Simulation summary

Within PBE, orthorhombic ErPrFe₂Ge₄ (erbium praseodymium iron germanide) [Immm, orthorhombic] is found to have an a of 4.197 angstrom, a b lattice parameter of 8.800 angstrom and a c-axis length of 15.86 angstrom.

Within HSE03, rock-salt strontium oxide [Fm3̄m, cubic] is found to have a calculated E_g^dir of 4.595 eV. Experiment gives it a smallest direct gap of 5.79 eV (at X, at an unstated temperature, by optical measurements, on a single crystal).

Within PBE, β-silver telluride [P2₁/c, monoclinic] (under biaxial strain of +4.5% in the (001) plane) is found to have a maximum first-shell Ag–neighbour separation r_max of 3.595 angstrom and a lattice strain Δd/d_0 of the (001) planes of -3.998 %.

Within PBEsol, monoclinic PbSnS₂ (lead tin sulfide) [Cm, monoclinic] ((010) in-plane biaxial strain of -4.5%, no out-of-plane cell relaxation) is found to have an energy relative to the unstrained structure of 49.55 meV per atom and an average in-plane stress (tensile positive) of -7.790 GPa.